Computed values

1. ordered Al$_{3.5}$Ga$_{0.5}$CO$_{4}$ (space group No. 8): r²SCAN static ε$_{r}$ 6.1
2. BiAu$_{2}$Cs$_{4}$Sb (space group No. 38): r²SCAN static ε$_{r}$ 11.7
3. CsRbIn2Cl6 (space group Cm): r²SCAN static ε$_{r}$ 5.1
4. K3NaH2O2Cl2 (space group Pm): GGA-PBEsol static ε$_{r}$ 8.6
5. InIrZrMg (space group No. 216): GGA-PBEsol (remark: doubtful) static ε$_{r}$ 36.9
6. MgLi$_{2}$Sr$_{2}$O$_{2}$Se$_{2}$ (space group No. 139): GGA-PBEsol static ε$_{r}$ 12.8
7. CsK2TlF4 (space group Cm): r2SCAN+D3(BJ)-ATM static ε$_{r}$ 12.8
8. InZn$_{2}$LiO$_{4}$ (space group No. 121): r²SCAN static ε$_{r}$ 8.5
9. HfLuSbO$_{6}$ (space group No. 149): r2SCAN+D3(BJ)-ATM static ε$_{r}$ 15.1
10. MgCaS$_{2}$ (space group No. 63): GGA-PBEsol static ε$_{r}$ 21.8
11. scheelite-type strontium tungsten oxide, uniaxial strain ∥ [110]: -1.5%: r²SCAN static ε$_{r}$ 8.7; vs experimental value: unstrained SrWO4 (I41/a): static permittivity = 8.6 (powder, microwave permittivity measurement)
12. LaYMo2N6 (space group Amm2), -0.75% biaxial strain in the (010) plane: GGA-PBEsol (remark: doubtful) static ε$_{r}$ 26.5
13. CaGa2S2Te2 (space group C2): GGA-PBEsol static ε$_{r}$ 12.2
14. ordered Cs$_{0.25}$K$_{0.25}$Rb$_{0.5}$AgTe (space group No. 107): r²SCAN (remark: doubtful) static ε$_{r}$ 12.0
15. Hf$_{2}$Sc$_{2}$O$_{5}$Se$_{2}$ (space group No. 139): GGA-PBEsol (remark: doubtful) static ε$_{r}$ 24.0
16. RaSrSTe (space group R3m): r²SCAN static ε$_{r}$ 12.0
17. Na$_{6}$AsPS$_{8}$ (space group No. 6): r²SCAN static ε$_{r}$ 5.5
18. ordered Cs$_{0.5}$Rb$_{0.5}$Te (space group No. 26): r²SCAN static ε$_{r}$ 8.4
19. Al2NP (space group Pmc21): GGA-PBEsol (remark: doubtful) static ε$_{r}$ 12.3
20. Cd$_{2}$MgS$_{3}$ (space group No. 164): r2SCAN+D3(BJ)-ATM static ε$_{r}$ 21.7
21. AlCd$_{2}$AgSe$_{4}$ (space group No. 82), at 2 GPa: r²SCAN (remark: doubtful) static ε$_{r}$ 9.1
22. Ga$_{2}$AlPO$_{7}$ (space group No. 8): r²SCAN static ε$_{r}$ 8.2
23. Al$_{5}$In$_{2}$P$_{3}$As$_{4}$ (space group No. 160), uniaxial strain ∥ [0001]: -1.5%: r²SCAN static ε$_{r}$ 10.7
24. ordered Cd$_{0.25}$Zn$_{0.75}$S (space group No. 38), constrained to the MgZn$_{3}$S$_{4}$ lattice: GGA-PBEsol static ε$_{r}$ 9.1